Simulation summary

| compound | space group | system | functional | remark | result | lab value |
|---|---|---|---|---|---|---|
| Bi2 Sc3 Te1 | C2/m | - | r²SCAN+rVV10 | - | formation energy -1.02 eV per atom | - |
| Cd2 Se4 Sn1 | I$\bar{4}$ | (101) facet | r²SCAN+rVV10 | may be polar | surface energy 0.69 J/m² | - |
| N2 Sc1 Zr2 | Immm | - | r2SCAN | - | volume 14.5 Å³ per atom | - |
| Ba1 In2 P2 | P2$_{1}$/m | (001) facet | the study of adsorption in HSE06+D4 (starting from r²SCAN+rVV10's structures) | - | adsorption energy of CO by HSE06+D4 -0.30 eV | - |
| Ca1 Ho1 O6 V2 | Pc | - | r²SCAN+U | - | energy of a vacancy of O in a face 4.48 eV | - |
| Y3BiTe2 | C2/m | - | r2SCAN | - | volume 30.1 Å³ per atom | - |
| ZrTiAl | P63/mmc | (10-10) surface | r2SCAN | - | work function 3.72 eV | - |
| MgZn3O4 | Cm | - | the study of doping limits (r²SCAN, against HSE06's band edges) | - | n-type doping limit below the conduction-band bottom -1.527 eV; p-type doping limit above the valence-band top 0.24 eV | - |
| B1 burnt lime | - | - | an optimally tuned hybrid (PBE-based) | - | calculated excess of the least direct gap over the band gap, by the optimally tuned hybrid 0.44 eV; tuned share of exact exchange at short range 28.0 %; spread of the Wannier function that it's tuned on 1.14 Å² | - |
| Cr1 Se4 Te1 | P2/m | - | vdW-DF-cx | - | largest atomic moment 2.47 μB; magnetisation 0.19 T; size of the spin polarisation at Fermi level 59 %; lead of parallel spins over the best other order 12 meV per magnetic atom | - |
| GaSnO2 | R-3m | neutral O vacancy | r2SCAN | - | change of the net moment by a vacancy 0.00 μB | - |
| silver tetrathioarsenate | P$\bar{4}$3m | - | r2SCAN | - | formation energy -0.11 eV per atom | - |
| lithium samarium double tungstate | I$\bar{4}$ | - | r2SCAN | 4f levels left out | calculated band gap 4.45 eV | - |
| Au1 In1 Sc1 | F$\bar{4}$3m | - | r2SCAN | - | volume 22.9 Å³ per atom | - |
| Ag1 Ga1 S1 Se1 | Cc | (20$\bar{1}$) facet | r2SCAN | - | surface energy 0.40 J/m² | - |
| Bi1 Rh1 Sm1 | Pnma | (101) facet | r2SCAN | - | surface energy 0.95 J/m² | - |
| Hf6 N8 Sc1 | Fm$\bar{3}$m | H interstitial (H$_\text{i}$) | r2SCAN | - | volume that one added H atom takes up 2.0 Å³; change of the cell's net moment with one H atom added 0.00 μB | - |
| Cu3 Mg2 Rh1 | R$\bar{3}$m | pH: 7 | a Pourbaix diagram (r²SCAN, with tabulated energies of ions and oxides) | - | driving force to decompose in water at pH 7 and −1 V 0.940 eV per atom; share of its atoms other than O and H that dissolve or leave as gas at pH 7 and −1 V 0.00 %; volume of the solids with oxygen that it turns into at pH 7 and −1 V, over its own 0.00 | - |
| Fe4 O9 Ta2 | P$\bar{1}$ | - | r2SCAN | - | volume 11.1 Å³ per atom | - |
| CuRuO4 | Pnc2 | - | r2SCAN | - | volume 10.0 Å³ per atom | - |
| Na1 O6 Re2 | Fm$\bar{3}$m | - | r2SCAN | - | elongation of the equilibrium shape 1; flatness of the equilibrium shape 1; share of the equilibrium shape on its main form of face 67 %; mean surface energy of the equilibrium shape 1.188 J/m²; formation energy of a 5 nm particle -1.730 eV per atom; sphericity of the equilibrium shape 0.97 | - |
| silver metaborate | Cc | - | r2SCAN | - | volume 14.3 Å³ per atom | - |
| O20 Sb4 V3 W1 | P2 | - | r²SCAN+rVV10 | - | formation energy -1.82 eV per atom | - |
| Cr1 Cu3 P12 Si8 | P1 | - | r2SCAN | - | largest atomic moment 3.31 μB; magnetisation 0.00 T; lead of parallel spins over the best other order -38 meV per magnetic atom | - |
| Bi1 S6 Sb3 | P2$_{1}$/m | - | r2SCAN | - | electronic permittivity by r2SCAN 11.59 | - |
| Cu4 F12 Sr1 | Im$\bar{3}$ | (100) facet | r2SCAN | - | adsorption energy of O by r2SCAN 4.222 eV; adsorption energy of OOH by r2SCAN 4.37 eV; adsorption energy of O less that of OOH by r2SCAN -0.15 eV | - |
| Ge1 Sc2 Se1 | R$\bar{3}$m | (10$\bar{1}$4) facet | r2SCAN | - | work function 4.10 eV | - |
| Al1 Ga2 N3 | Cmc2$_{1}$ | - | HSE06 | - | calculated least direct gap 4.05 eV; calculated band gap with spin-orbit coupling 4.04 eV | Al1 Ga2 N3 (alloy, P63mc): band gap 4.09 eV (film, photoluminescence peak) |
| Ga4 Mn2 Ru3 | P$\bar{3}$m1 | - | r2SCAN | - | density 9.20 g/cm³; energy above competing phases 129 meV/atom; cohesive energy 4.31 eV/atom; states at Fermi level 0.28 per eV per atom | - |
| NaAg15Ga16Se24S8 | P1 | (112) surface | r2SCAN | - | surface energy 0.50 J/m² | - |
| columbite-type MgV2O6 | Pbcn | - | r2SCAN | without LO-TO splitting | highest zone-center phonon 957 cm⁻¹ | MgV2O6 (C2/m): highest zone-centre phonon 925 cm⁻¹ (powder, Raman) |
| As16 In15 Ru1 | I$\bar{4}$3m | - | r²SCAN+rVV10 | the magnetic order is undecided | magnetic moment 0.03 μB per atom | - |